rev-vdW-DF2 run on ordered Sn₀.₅Ge₀.₅Te, two-dimensional crystal, bilayer, one layer rotated by 180°, Sn directly above Ge (remark: doubtful) finished: work function = 5.0 eV
rev-vdW-DF2 run on Al2SeSBr2 (Pm) finished: enthalpy of formation = -1.2 eV atom⁻¹
GGA-PBEsol run on V₂SiGeO₄ (R-3m), (2,2) superlattice (remark: doubtful: it relaxed to a cell whose proportions differ from the given one's by over 8%) finished: total magnetic moment per atom = 0.1 μB per atom
r²SCAN run on Mn2Al4GaGe (P-6m2), 1 + 1 superlattice (remark: doubtful) finished: theoretical bandgap = 0.0 eV
GGA-PBEsol run on Ti₂TaMoGeSi (P4mm), (1,1) superlattice finished: volume per atom = 15 A^3/atom
r²SCAN run on LaRhPdSbAs (P4/nmm) finished: lattice parameter a = 4.522 Å, c-axis length = 10.12 Å, density ρ = 8.740 g/cm^3, mean NN distance = 2.703 Å, mean separation ⟨d⟩ between antimony and its 5 closest neighbors = 2.674 Å
r²SCAN run on NiAgIn₄ (P4/nbm), (1,1) superlattice finished: enthalpy of formation = -0.1 eV atom⁻¹
SOGGA run on TiRhCu₂Ni₂ (Imm2), (1,1) superlattice finished: enthalpy of formation = -0.2 eV atom⁻¹
GGA-PBEsol run on D019 WIr₃ finished: volume per atom = 14 A^3/atom; vs experiment: volume 14.35 Å³/atom (diffraction)
BLYP run on MoTe₂F (R-3m) (remark: doubtful: it includes the strain energy of another functional's geometry) finished: enthalpy of formation = -0.4 eV atom⁻¹
PBE0 run on ordered Rb₀.₅K₀.₅O (Aem2), (1,1) superlattice finished: theoretical bandgap = 4.6 eV
mBEEF run on InHSe (P-1) (remark: doubtful: it includes the strain energy of another functional's geometry) finished: enthalpy of formation = -0.4 eV atom⁻¹
SOGGA run on Ta₂Nb₅V₅ (P2/c), (2,2) superlattice finished: DOS within ~0.4 eV of EF = 1.348 states/eV per atom
r²SCAN run on YSn (Cmcm) finished: volume per atom = 28 A^3/atom
r²SCAN0 run on cubic perovskite BaZrO₃ finished: theoretical bandgap = 5.8 eV; vs experiment: band gap 5.0 eV (perovskite, powder, optical spectroscopy)
DFT-LDA run on Co₂PtNi₃ (P3m1) (remark: doubtful: it includes the strain energy of another functional's geometry) finished: enthalpy of formation = 0.1 eV atom⁻¹
HISS run on SrCaGe₂O₆ (P4/mmm), (1,1) superlattice finished: theoretical bandgap = 3.8 eV
mBJ run on NbSeSH (R3m), (1,1) superlattice finished: direction-averaged hole mass mh (harmonic mean) = 0.873 m_e
GGA-PBEsol run on Ru2Si (Pnma) finished: volume per atom = 13 A^3/atom
PET-MAD-S 1.6 (machine-learned potential) run on Ba₂AgAuIn (Pmmm), (1,1) superlattice finished: enthalpy of formation = -0.6 eV atom⁻¹
mBEEF run on CrB-type YSi (Cmcm) finished: DOS within ~0.4 eV of EF = 0.497 states/eV per atom
SevenNet-0 (machine-learned potential) run on LiLuPdSi (F-43m) finished: bulk modulus = 89 GPa
r²SCAN run on Li₃AgH₄Se₄ (P2) finished: enthalpy of formation = -0.6 eV atom⁻¹
r²SCAN run on Hf₂WAl₂Ga (C2/m) finished: lattice parameter a = 9.043 Å, lattice parameter b = 5.252 Å, c-axis length = 5.297 Å, density ρ = 10.66 g/cm^3, mean NN distance = 2.768 Å, β (conventional cell) = 124.7 deg